## MoSSe, isolated sheet, -1% biaxial strain in its plane
PET-OMAD-S (machine-learned potential) results
lowest optical phonon frequency at Γ (imaginary shown as negative): 132.2 1/cm

## W2Al (P42/mnm), +1% biaxial strain in the (110) plane
DFT-PBE results
average volume per atom: 15.6 A^3/atom

## V3Al2N (P4132)
DFT (r2SCAN) results
lattice constant a: 6.593 Å
ρ: 5.118 g/cm3
average nearest-neighbour interatomic distance: 2.186 Å
distance from aluminum to the closest atom in its first coordination shell: 2.441 Å
longest Al–X distance (X = first-shell neighbor): 2.816 Å

## CdZn2O3 (Cm), +2% uniaxial strain along [010]
DFT-PBEsol results
remark: doubtful: the gap is so narrow that the bands may be crossed or inverted
computed bandgap energy: 0.14 eV

## Pd2B (I4/mcm)
DFT-PBEsol results
electronic DOS in a window of about ±0.2 eV centered on the Fermi energy: 0.390 states/eV per atom

## Sn3Ge2SiN8 (Pm)
DFT-PBEsol results
computed Eg (direct): 1.038 eV

## Si2CO6 (C222), at 5 GPa
DFT-PBEsol results
longest Si–X distance (X = first-shell neighbor): 1.604 Å
volume strain εV: -2.983 %

## TlInPAs (Pmm2)
DFT-PBE results
lattice constant a: 4.342 Å
b-axis length: 4.358 Å
lattice constant c: 6.159 Å
ρ: 6.056 g/cm3
average nearest-neighbour interatomic distance: 2.637 Å

## Sr2TiRuO6 (P4/mmm), +2.4% biaxial strain in the (001) plane
DFT-PBEsol results
remark: doubtful
spin polarization near the Fermi level: 9.77 %
largest atomic spin magnetic moment: 0.233 Bohr magnetons

## Mn2Ni4ZnGe (C2/m), -1.2% uniaxial strain along [001]
DFT (LDA) results
net magnetic moment μ: 1.01 μ_B/atom

## SnSTe, isolated sheet
DFT-PBE results
remark: doubtful
E_vac − EF: 5.60 eV

## γ-GaSe, +2.4% biaxial strain in the (0001) plane
DFT (LDA) results
lowest optical phonon frequency at Γ (imaginary shown as negative): 57.20 1/cm

## S (P3221), +3% uniaxial strain along [1-100], other dimensions held
PBE+D3(BJ) results
remark: without LO-TO splitting
highest phonon wavenumber at q = 0 (without LO–TO splitting): 464 1/cm
experiment: unstrained S (orthorhombic (rhombic), Fddd): highest zone-centre phonon 473 cm⁻¹ (polycrystal, 300 K, Raman-active Ag internal mode, Raman scattering)

## BaPd5 (P6/mmm)
optB88-vdW results
computed bandgap energy: 0.00 eV

## AuZnAl (F-43m)
SevenNet-l3i5 (machine-learned potential) results
bulk elastic modulus: 85 GPa

## RbCuF3 (Pm-3m)
LAK results
average volume per atom: 13.7 A^3/atom

## CdSnHg2Te4 (Pmmm)
PET-MAD-S 1.6 (machine-learned potential) results
average volume per atom: 29.3 A^3/atom

## ordered Hf0.25Ti0.75O2 (Cmmm)
GFN1-xTB (tight binding) results
average volume per atom: 9.7 A^3/atom

## AlB5N6 (Amm2)
DFT (LDA) results
E_f: -1.31 eV/atom

## 1T-TiSe2 (P-3m1), -0.8% biaxial strain in the (0001) plane
DFT (LDA) results
average volume per atom: 19.9 A^3/atom
experiment: unstrained TiSe2 (P-3m1): volume 21.60 Å³/atom (diffraction)

## B2 AlPd (Pm-3m)
DFT-PBE results
remark: doubtful
mean Fermi velocity ⟨vF⟩: 9.861 10⁵ m/s

## Mg2CdZnO4 (R3m)
DFT-PBE results
average volume per atom: 10.7 A^3/atom

## InGaN2 (P4/mmm)
DFT-PBE results
average volume per atom: 11.5 A^3/atom

## ordered Ga0.6Al0.4P (R3m)
PBEsol+D3 results
computed bandgap energy: 1.36 eV

## GeSe, isolated sheet
DFT-PBEsol results
computed bandgap energy: 0.88 eV

## Ir2Co3AgAl6 (P-3m1)
PET-OMat-S (machine-learned potential) results
bulk elastic modulus: 167 GPa

## In3GaN3As (P3m1), +4.5% shear strain between [0001] and [11-20]
GFN1-xTB (tight binding) results
E_strain: 1.622 meV atom⁻¹
shear stress σs: 0.655 GPa

## Sc3InAl2N6 (Cm), -0.75% biaxial strain in the (001) plane
DFT-PBEsol results
lattice constant a: 15.83 Å
b-axis length: 3.077 Å
lattice constant c: 5.400 Å
ρ: 5.189 g/cm3
average nearest-neighbour interatomic distance: 2.129 Å
distance from indium to the closest atom in its first coordination shell: 2.202 Å

## wurtzite BP, +1% biaxial strain in the (0001) plane
DFT-PBE results
E_strain: 3.222 meV atom⁻¹
average of the two in-plane principal stresses (tension taken as positive): 4.369 GPa

## Ta5NbC6 (P-3m1)
DFT-PBE results
E_f: -0.65 eV/atom

## ZnS (P63/mmc)
DFT-PBEsol results
computed bandgap energy: 0.27 eV
experiment: ZnS (phase not stated): band gap 3.7 eV (298 K)

## tetragonal SiS2 (I-42d)
GLLB-SC results
remark: doubtful
hole effective mass mh* harmonically averaged over directions: 1.174 mₑ